Calculated properties

[vdW-DF3-opt2] Ag3PO4 [P-43n]: ΔH_f = -1.14 eV per atom [measured: formation enthalpy -988.31 kJ/mol]
[B3LYP] cotunnite-type SrH2: ΔH_f = -0.67 eV per atom [measured: formation enthalpy -176.6 kJ/mol, or -0.6101 eV/atom]
[BEEF-vdW] hexagonal ZrIrSn [P-62c]: a = 7.421 Å, lattice constant c = 7.389 Å [measured: a = 7.321, c = 7.322 Å (single crystal, single-crystal X-ray diffraction)]
[HSE] Sr2CuO2Br2 [I4/mmm], on the r2SCAN+rVV10 structure (remark: on the structure from r²SCAN+rVV10): clamped-ion dielectric permittivity ε(∞) = 3.97
[HSE] cubic RbBH4 [F-43m]: computed band gap = 7.36 eV
[BLYP] orthorhombic GeS2 (remark: it relaxed far from the starting structure): volume per atom = 32.5 A^3/atom [measured: volume 24.82 Å³/atom (diffraction)]
[vdW-DF3-opt2] K2ZnSn2Se6 [P4/ncc]: ΔH_f = -0.71 eV per atom
[MS2] Bi2Ga4O9 [Pbam]: c33 = 208 GPa, c44 = 63.7 GPa, c66 = 70.4 GPa
[r²SCAN] hP12-WB2 [P63/mmc]: volume per atom = 9.1 A^3/atom [measured: volume 8.91 Å³/atom (diffraction)]
[BEEF-vdW] orthorhombic Cs2CuCl4 [Pnma]: ΔH_f = -1.56 eV per atom
[r2SCAN+rVV10] orthorhombic Th2S3 [Pnma]: a = 10.855 Å, lattice constant b = 3.923 Å, lattice constant c = 10.899 Å [measured: a = 10.99, b = 3.96, c = 10.85 Å (diffraction, on the paper's own axes)]
[SCAN] Tl2CdSnSe4 [I-42m]: ΔH_f = -0.50 eV per atom
[CAM-B3LYP] Li2In2GeS6 [Cc], on the r2SCAN structure: computed band gap = 5.88 eV [measured: band gap 3.45 eV]
[HSEsol] tetragonal Heusler Rh2FeSn: a = 4.114 Å, lattice constant c = 6.865 Å [measured: a = 4.15, c = 6.912 Å (tetragonally distorted Heusler, 293 K)]
[r2SCANh] epsilon-FeSi [P213]: volume per atom = 11.1 A^3/atom
[HSE] gamma-TiAl [P4/mmm]: a = 2.813 Å, lattice constant c = 4.115 Å [measured: TiAl (tetragonal P4/mmm): a = 2.826, c = 4.074 Å (phase in multiphase Dy-doped Ti-Al alloy, XRD Rietveld refinement)]
[r2SCAN0] skutterudite RhSb3: computed lowest direct bandgap = 0.91 eV
[r2SCAN+D3] PdSe [P42/mbc]: a = 11.628 Å, lattice constant c = 7.010 Å [measured: a = 11.565, c = 6.998 Å (153 K, diffraction)]
[r2SCANh] orthorhombic LiGaSe2 [Pna21], r²SCAN-relaxed geometry: computed band gap = 3.29 eV [measured: band gap 3.66 eV (at 80 K, from the optical absorption edge, on a single crystal)]
[vdW-DF-cx] Mn3Al2Si3O12 garnet (remark: in its own antiferromagnetic order): net spin moment = 0.00 μ_B/atom
[MACE-MPA-0 (a learned potential that was trained on PBE), at its own relaxed structure and not DFT's] rhombohedral VCl3 [R-3]: volume per atom = 25.4 A^3/atom [measured: volume 22.62 Å³/atom (diffraction)]
[r2SCAN0] hexagonal YMnO3 [P63cm]: volume per atom = 12.2 A^3/atom [measured: volume 12.41 Å³/atom (293 K, diffraction)]
[LDA] Heusler Pd2ZrAl [Fm-3m]: ΔH_f = -0.83 eV per atom
[B3LYP] Th3P4-type La3Se4: volume per atom = 28.1 A^3/atom [measured: volume 26.45 Å³/atom (diffraction)]